Computed values

compound & symmetry & system & theory & remark & magnetization M [μ_B/atom] & lab value \\
\hline
orthorhombic Cr$_{2}$FeAl & Pmmm, #47 & (001) plane strained biaxially by +1.2% & r²SCAN & - & 0.37 & - \\
monoclinic Fe$_{2}$As$_{2}$O$_{7}$ & C2/m, #12 & - & PBEsol+SOC & - & 0.73 & - \\
cubic CoMo & Pm$\bar{3}$m, #221 & - & DFT-LDA & not the ground state & 0.76 & - \\
monoclinic MgFe$_{2}$O$_{3}$ & C2/m, #12 & under 3 GPa pressure & GGA-PBEsol & not the ground state & 0.00 & - \\
tetragonal MnAu$_{2}$ & I4/mmm, #139 & fixed TiAu$_{2}$ cell & r²SCAN & - & 1.41 & unstrained MnAu2 (I4/mmm): saturation moment per atom = 1.16 μB (in a saturating field, field-induced ferromagnetic state, above 20 kOe) \\
hexagonal NiCo$_{2}$Sn$_{2}$ & P$\bar{6}$m2, #187 & - & HSE12 & not the ground state & 0.76 & - \\
hexagonal Ba$_{2}$NiCuAs$_{2}$ & P$\bar{6}$m2, #187 & fixed Ba$_{2}$NiAuAs$_{2}$ cell & r²SCAN & - & 0.05 & - \\
trigonal cobalt metaphosphate & P$\bar{3}$1m, #162 & - & DFT-LDA & not the ground state & 0.33 & - \\
orthorhombic MnNi$_{5}$ & Cmmm, #65 & fixed TaNi$_{5}$ cell & OFR2 & - & 1.11 & - \\
rhombohedral Ta$_{2}$BeCo$_{3}$ & R$\bar{3}$m, #166 & fixed Ta$_{2}$BeNb$_{3}$ cell & r²SCAN & - & 1.24 & - \\
Ni7Cu & Fm-3m & - & DFT-LDA & - & 0.47 & - \\
tetragonal iron dioxide & P4$_{2}$nm, #102 & +0.8% [100] uniaxial strain & mTASK & - & 0.00 & - \\
cubic Zr$_{3}$MnO & Pm$\bar{3}$m, #221 & uniaxial strain ∥ [110]: -3%, transverse dimensions constant & HSE & - & 0.63 & - \\
MnCoRuSn & Pmmm & - & SCAN+rVV10 & - & 1.16 & - \\
Pd4Ni & I4/mmm & +2% uniaxial strain along [110] & HSE & - & 0.50 & - \\
orthorhombic CoCu$_{5}$ & Cmmm, #65 & - & vdW-DF-cx & - & 0.21 & - \\
Cu2CoBr4 & I-42m & - & BEEF-vdW & - & 0.43 & - \\
MnNi7 & Fm-3m & - & GGA-PBEsol & - & 0.97 & - \\
rhombohedral MgGd$_{3}$O & R$\bar{3}$m, #166 & - & HSE & - & 0.00 & - \\
D03 triiron aluminide & - & (001) plane strained biaxially by -1% & GGA-PBEsol & - & 1.43 & unstrained Fe3Al (Fm-3m): saturation moment per atom = 1.3 μB \\
Ni4Ag & R-3m & on the lattice of Pd4Ag & r²SCAN & - & 0.67 & - \\
FrMnBr2Cl & Cmcm & - & MGGAC & not the ground state & 1.00 & - \\
Ga$_2$Mn$_2$YC & P4/mmm & uniaxially strained by -3% along [100], zero transverse strain & HISS & - & 1.01 & - \\
monoclinic Li$_{3}$CrMo$_{2}$O$_{6}$ & C2/m, #12 & - & r²SCAN & not the ground state; doubtful & 0.08 & - \\
monoclinic nickel gallium sulfide & C2/m, #12 & uniaxial strain ∥ [010]: -4.5%, transverse dimensions constant & OFR2 & - & 0.00 & - \\
Heusler Co$_{2}$MnGa & - & -0.8% [110] uniaxial strain & HSE & - & 1.87 & unstrained Co2MnGa (L21 full Heusler (Cu2MnAl type), Fm-3m): saturation moment per atom = 1.012 μB (magnetometry) \\
orthorhombic Ca$_{2}$FeO$_{3}$ & Immm, #71 & fixed Sr$_{2}$FeO$_{3}$ cell & GGA-PBEsol & - & 0.45 & - \\
VMoF6 & R-3 & - & HISS & - & 0.62 & - \\
Heusler MnCo$_{2}$Si & Fm$\bar{3}$m, #225 & (110) plane strained biaxially by +1.5% & v2-sregTM & - & 1.25 & unstrained MnCo2Si (L2_1 full Heusler, Fm-3m): saturation moment per atom = 1.248 μB (100 K, SQUID magnetometry) \\
tetragonal CrMn$_{2}$Pt & P4/mmm, #123 & - & GGA-PBEsol & doubtful & 0.47 & - \\
Ba2CrTaO6 & Fm-3m & - & WC & not the ground state & 0.30 & - \\
CoPtCu10 & C2/m & at 3 GPa & DFT-LDA & - & 0.09 & - \\